{"formula": "Sr5Cd2Se7", "sg": "C2/m, monoclinic", "case": "temperature: 300", "xc": "Boltzmann equation in PET-MAD, on a structure that the potential relaxed and DFT didn't", "mean lattice thermal conductivity at 300 K by the Boltzmann equation in a learned potential [W/(m K)]": 1.09, "lattice thermal conductivity in its best direction at 300 K by the Boltzmann equation in a learned potential [W/(m K)]": 1.14, "lattice thermal conductivity in its worst direction at 300 K by the Boltzmann equation in a learned potential [W/(m K)]": 1.01, "ratio of the best direction's lattice thermal conductivity to the worst's at 300 K by the Boltzmann equation in a learned potential": 1.13, "mean lattice thermal conductivity with one isotope of each element at 300 K by the Boltzmann equation in a learned potential [W/(m K)]": 1.09, "mean width of the phonons, as a share of their frequency, at 300 K by the Boltzmann equation in a learned potential [%]": 5.4}
{"formula": "Sr3OI3Br", "sg": "P-1", "case": "temperature: 300", "xc": "Boltzmann equation in PET-MAD, on a structure that the potential relaxed and DFT didn't", "mean lattice thermal conductivity at 300 K by the Boltzmann equation in a learned potential [W/(m K)]": 0.33, "lattice thermal conductivity in its best direction at 300 K by the Boltzmann equation in a learned potential [W/(m K)]": 0.37, "lattice thermal conductivity in its worst direction at 300 K by the Boltzmann equation in a learned potential [W/(m K)]": 0.30, "ratio of the best direction's lattice thermal conductivity to the worst's at 300 K by the Boltzmann equation in a learned potential": 1.23, "mean lattice thermal conductivity with one isotope of each element at 300 K by the Boltzmann equation in a learned potential [W/(m K)]": 0.33, "mean width of the phonons, as a share of their frequency, at 300 K by the Boltzmann equation in a learned potential [%]": 7.6}
{"formula": "perovskite BaZrS3", "case": "temperature: 300", "experiment": "thermal conductivity = 1.55 W/(m K) (295 K, time-domain thermoreflectance)", "xc": "Boltzmann equation in PET-MAD, on a structure that the potential relaxed and DFT didn't", "mean lattice thermal conductivity at 300 K by the Boltzmann equation in a learned potential [W/(m K)]": 2.03, "lattice thermal conductivity in its best direction at 300 K by the Boltzmann equation in a learned potential [W/(m K)]": 2.26, "lattice thermal conductivity in its worst direction at 300 K by the Boltzmann equation in a learned potential [W/(m K)]": 1.91, "ratio of the best direction's lattice thermal conductivity to the worst's at 300 K by the Boltzmann equation in a learned potential": 1.18, "mean lattice thermal conductivity with one isotope of each element at 300 K by the Boltzmann equation in a learned potential [W/(m K)]": 2.04, "mean width of the phonons, as a share of their frequency, at 300 K by the Boltzmann equation in a learned potential [%]": 4.0}
{"formula": "Ag2Hg2GeO4", "sg": "C2, monoclinic", "case": "temperature: 300", "xc": "Boltzmann equation in PET-MAD, on a structure that the potential relaxed and DFT didn't", "mean lattice thermal conductivity at 300 K by the Boltzmann equation in a learned potential [W/(m K)]": 2.32, "lattice thermal conductivity in its best direction at 300 K by the Boltzmann equation in a learned potential [W/(m K)]": 2.71, "lattice thermal conductivity in its worst direction at 300 K by the Boltzmann equation in a learned potential [W/(m K)]": 2.10, "ratio of the best direction's lattice thermal conductivity to the worst's at 300 K by the Boltzmann equation in a learned potential": 1.29, "mean lattice thermal conductivity with one isotope of each element at 300 K by the Boltzmann equation in a learned potential [W/(m K)]": 2.33, "mean width of the phonons, as a share of their frequency, at 300 K by the Boltzmann equation in a learned potential [%]": 3.9}
{"formula": "KIrS2", "sg": "R-3m", "case": "temperature: 300", "xc": "Boltzmann equation in PET-MAD, on a structure that the potential relaxed and DFT didn't", "mean lattice thermal conductivity at 300 K by the Boltzmann equation in a learned potential [W/(m K)]": 15.10, "lattice thermal conductivity in its best direction at 300 K by the Boltzmann equation in a learned potential [W/(m K)]": 20.98, "lattice thermal conductivity in its worst direction at 300 K by the Boltzmann equation in a learned potential [W/(m K)]": 3.33, "ratio of the best direction's lattice thermal conductivity to the worst's at 300 K by the Boltzmann equation in a learned potential": 6.31, "mean lattice thermal conductivity with one isotope of each element at 300 K by the Boltzmann equation in a learned potential [W/(m K)]": 15.32, "mean width of the phonons, as a share of their frequency, at 300 K by the Boltzmann equation in a learned potential [%]": 0.9}
{"formula": "SrCu2O4", "sg": "Fmmm, orthorhombic", "case": "temperature: 300", "xc": "Boltzmann equation in PET-MAD, on a structure that the potential relaxed and DFT didn't", "mean lattice thermal conductivity at 300 K by the Boltzmann equation in a learned potential [W/(m K)]": 13.83, "lattice thermal conductivity in its best direction at 300 K by the Boltzmann equation in a learned potential [W/(m K)]": 32.13, "lattice thermal conductivity in its worst direction at 300 K by the Boltzmann equation in a learned potential [W/(m K)]": 4.66, "ratio of the best direction's lattice thermal conductivity to the worst's at 300 K by the Boltzmann equation in a learned potential": 6.89, "mean lattice thermal conductivity with one isotope of each element at 300 K by the Boltzmann equation in a learned potential [W/(m K)]": 14.01, "mean width of the phonons, as a share of their frequency, at 300 K by the Boltzmann equation in a learned potential [%]": 1.8}
{"formula": "Cd3TeO6", "sg": "R-3, rhombohedral", "case": "temperature: 300", "xc": "Boltzmann equation in PET-MAD, on a structure that the potential relaxed and DFT didn't", "mean lattice thermal conductivity at 300 K by the Boltzmann equation in a learned potential [W/(m K)]": 4.56, "lattice thermal conductivity in its best direction at 300 K by the Boltzmann equation in a learned potential [W/(m K)]": 4.88, "lattice thermal conductivity in its worst direction at 300 K by the Boltzmann equation in a learned potential [W/(m K)]": 3.91, "ratio of the best direction's lattice thermal conductivity to the worst's at 300 K by the Boltzmann equation in a learned potential": 1.25, "mean lattice thermal conductivity with one isotope of each element at 300 K by the Boltzmann equation in a learned potential [W/(m K)]": 4.58, "mean width of the phonons, as a share of their frequency, at 300 K by the Boltzmann equation in a learned potential [%]": 3.4}
{"formula": "NaZn2ScS4", "sg": "P-3m1, trigonal", "case": "temperature: 300", "xc": "Boltzmann equation in PET-MAD, on a structure that the potential relaxed and DFT didn't", "mean lattice thermal conductivity at 300 K by the Boltzmann equation in a learned potential [W/(m K)]": 6.58, "lattice thermal conductivity in its best direction at 300 K by the Boltzmann equation in a learned potential [W/(m K)]": 8.20, "lattice thermal conductivity in its worst direction at 300 K by the Boltzmann equation in a learned potential [W/(m K)]": 3.34, "ratio of the best direction's lattice thermal conductivity to the worst's at 300 K by the Boltzmann equation in a learned potential": 2.46, "mean lattice thermal conductivity with one isotope of each element at 300 K by the Boltzmann equation in a learned potential [W/(m K)]": 6.75, "mean width of the phonons, as a share of their frequency, at 300 K by the Boltzmann equation in a learned potential [%]": 1.8}